1. B5 Ta4 W1 (Cmcm, no. 63): DFT (PBE) net magnetic moment 0.00 μB/atom
2. B1 F4 Li1 (Cmcm, no. 63): r2SCAN+rVV10 formation energy -3.21 eV/atom; vs measured: B1 F4 Li1 (P3121): formation enthalpy -1843 kJ/mol (298.15 K, National Bureau of Standards critical evaluation of thermochemical measurements)